Simulation summary

MnAl$_2$Pd$_9$ (No. 164) was studied in DFT-LDA, where its magnetic moment equals 0.33 μB/atom.
Within PET-MAD-S 1.6+D3(BJ) (machine-learned potential), monoclinic AlNbO4 (C2/m) (-2% biaxial strain in the (001) plane) is found to have an energy relative to the unstrained cell of 11.96 meV/atom and a mean in-plane stress, positive in tension of -8.400 GPa.
LaPt$_3$Zn$_2$ (No. 191) was studied in GGA-PBEsol, where its volume equals 17.6 Å³/atom.
Within GGA-PBEsol, Ca$_2$In$_3$GaTe$_8$ (No. 6) (ε$_{biax}$ = +2.4% in the (010) plane) is found to have a volume of 33.4 Å³/atom.
Rb$_2$CdF$_2$I$_2$ (No. 139) was studied in SOGGA, where its lowest optical phonon at the zone centre (negative if imaginary) equals 35.36 cm⁻¹, its mean electronic relative permittivity equals 3.437, its long-wavelength refractive index (mean over directions) equals 1.854 and its birefringence (extraordinary less ordinary index) equals 0.151.
Within r2SCAN meta-GGA, ScLiS2 (P3m1) is found to have a lowest optical phonon at the zone centre (negative if imaginary) of 165.6 cm⁻¹, a mean electronic relative permittivity of 5.418, a long-wavelength refractive index (mean over directions) of 2.328 and a birefringence (extraordinary less ordinary index) of -0.421.
TaBrCl (No. 156) was studied in r2SCAN+D3(BJ) (remark: doubtful: the cells may be in different spin or electronic states, so their differences needn't come from the stated change), where its volume equals 20.7 Å³/atom.
Within GGA-PBEsol, YFe2Ge2 (I4/mmm) (remark: doubtful) is found to have a lattice constant c of 9.994 Å. In the lab, it shows a = 3.966, c = 10.43 Å (polycrystal, powder X-ray diffraction).